Calculated properties

Crystal	Symmetry	Theory	Mean atomic volume [Å^3/atom]	experiment
chalcopyrite CuGaS2	I-42d	PET-OMat-S (machine-learned potential)	19.1	volume = 18.75 Å³/atom (diffraction)
monoclinic ordered BeBr0.5Cl1.5	Cm, no. 8	rev-vdW-DF2	22.9	-
tetragonal ordered K0.75Na0.25CuMoN2	I-4m2, no. 119	PET-OMAD-S (machine-learned potential)	15.8	-
orthorhombic Rb2PdTe2	Immm, no. 71	PET-OMat-S (machine-learned potential)	36.3	-
tetragonal LaIr2Si2	P4/nmm, no. 129	GGA-PBEsol	17.3	LaIr2Si2 (I4/mmm): volume = 17.18 Å³/atom (diffraction)
trigonal TiWCN	P3m1, no. 156	PET-MAD-S 1.6 (machine-learned potential)	10.2	-
orthorhombic IrSbS	Pmn2_1, no. 31	PET-MAD-S 1.6 (machine-learned potential)	19.5	IrSbS (Pca21): volume = 18.23 Å³/atom (diffraction)
sphalerite (ZnS)	-	Stillinger-Weber (force field)	19.7	volume = 20.51 Å³/atom (diffraction)
orthorhombic VNbSe4	Cmmm, no. 65	GGA-PBEsol	21.1	-
cubic PdSe2	-	PET-MAD-S 1.6 (machine-learned potential)	20.5	PdSe2 (Pbca): volume = 21.20 Å³/atom (diffraction)
trigonal Ga2NP	P3m1, no. 156	PET-OMat-S (machine-learned potential)	16.1	-
monoclinic ordered AlSb0.25P0.25As0.5	Pm, no. 6	DFT-LDA	23.1	-
rhombohedral NaCoOTe	R3m, no. 160	GGA-PBEsol	15.6	-
monoclinic ordered Sn0.5Ge0.5O2	C2, no. 5	SevenNet-0 (machine-learned potential)	19.4	-
monoclinic CoNiAl2	P2_1, no. 4	EAM (force field)	11.7	-
NbAs2	C2/m	PET-MAD-S 1.6 (machine-learned potential)	18.4	volume = 18.01 Å³/atom (295 K, diffraction)
rhombohedral ordered Ga0.5Al0.5N	R-3m, no. 166	MACE-MPA-0 (machine-learned potential)	9.1	-
InSb	-	PBE+D3(BJ)	35.4	volume = 34.12 Å³/atom (diffraction)
monoclinic LaScTiBiO6	Pm, no. 6	GGA-PBEsol	14.1	-
willemite-II Si3N4	-	PET-OMAD-S+D3(BJ) (machine-learned potential)	9.5	Si3N4 (P63/m): volume = 10.39 Å³/atom (200 K, diffraction)
orthorhombic MnCoPd2	Pmmm, no. 47	GGA-PBE	14.1	-
TaNbC2	P4/mmm	revPBE	11.4	-
trigonal CdSn2Cl6	P-31m, no. 162	PET-OMat-S (machine-learned potential)	29.2	-
AuAgSn2	P-3m1	DFT-LDA	21.9	-